At the PBE level, YInO<sub>2</sub> (space group P6<sub>3</sub>/mmc) shows a magnetization M of 0.00 μB per atom.
At the PBE level, Fe3Sn (space group Fm-3m) shows a magnetization M of 1.62 μB per atom. As measured, Fe3Sn (P63/mmc) has a saturation moment per atom of 1.7 μB (single crystal, 2 K, SQUID magnetometry).
At the PBE level, Cr<sub>2</sub>AlC MAX phase shows a magnetization M of 0.00 μB per atom.
According to r²SCAN+rVV10, CsCu<sub>2</sub>IBr<sub>2</sub> (space group P2<sub>1</sub>/m) has a magnetization M of 0.00 μB per atom.
At the r²SCAN level, CuTaO<sub>3</sub> (space group C2/m) shows a magnetization M of 0.00 μB per atom.
According to r²SCAN, PrMg3Te4 (space group P3m1) (remark: 4f moments left out) has a magnetization M of 0.00 μB per atom.
At the r²SCAN+rVV10 level, Cs2AgCuBr6 (space group I4/mmm) shows a magnetization M of 0.00 μB per atom.
At the r²SCAN+U level, BaYFe<sub>4</sub>O<sub>7</sub> (space group P1) shows a magnetization M of 0.08 μB per atom.
At the r²SCAN level, cubic perovskite SrCoO<sub>3</sub> (space group Pm-3m) shows a magnetization M of 0.60 μB per atom. As measured, it has a net moment of 0.5 μB/atom (on a bulk sample).
At the PBE level, Dy<sub>3</sub>Pt<sub>5</sub>Al (space group P-62m) (remark: 4f moments left out) shows a magnetization M of 0.00 μB per atom.
At the r²SCAN level, CeThN3 (space group C2/m) shows a magnetization M of 0.00 μB per atom.
According to r²SCAN+rVV10, AcAlCl<sub>6</sub> (space group Cc) has a magnetization M of 0.00 μB per atom.
At the r²SCAN level, MgF<sub>2</sub> (space group I4/m) shows a magnetization M of 0.00 μB per atom.
According to HSE06, BaSrBi2O6 (space group Cm) has a magnetization M of 0.00 μB per atom.
According to r²SCAN, ZrTi<sub>2</sub>Sb<sub>3</sub> (space group P6<sub>3</sub>/mmc) has a magnetization M of 0.00 μB per atom.
According to r²SCAN+rVV10, Mn<sub>2</sub>FeCl<sub>7</sub> (space group P1) has a magnetization M of 0.50 μB per atom.
At the r²SCAN+U level, Mn<sub>2</sub>Fe<sub>3</sub>VO<sub>8</sub> (space group C2/m) shows a magnetization M of 1.50 μB per atom.
At the r²SCAN level, ScNb<sub>2</sub>B<sub>4</sub> (space group Immm) shows a magnetization M of 0.00 μB per atom.
At the r²SCAN level, Cr<sub>2</sub>W<sub>2</sub>N<sub>5</sub> (space group I4/mmm) shows a magnetization M of 0.00 μB per atom.
According to r²SCAN, Os<sub>2</sub>Al (space group I4/mmm) has a magnetization M of 0.00 μB per atom.
According to rev-vdW-DF2, TlSc<sub>2</sub>AsSe<sub>2</sub> (space group P-3m1) has a magnetization M of 0.00 μB per atom.
According to r²SCAN, SnAs<sub>2</sub> (space group P-3m1) has a magnetization M of 0.00 μB per atom.
At the r²SCAN+rVV10 level, RbScI<sub>3</sub> (space group Pnma) (remark: the magnetic order is undecided) shows a magnetization M of 0.20 μB per atom.
According to r²SCAN+rVV10, orthorhombic AuCa2N (space group Cmcm, #63) has a magnetization M of 0.00 μB per atom.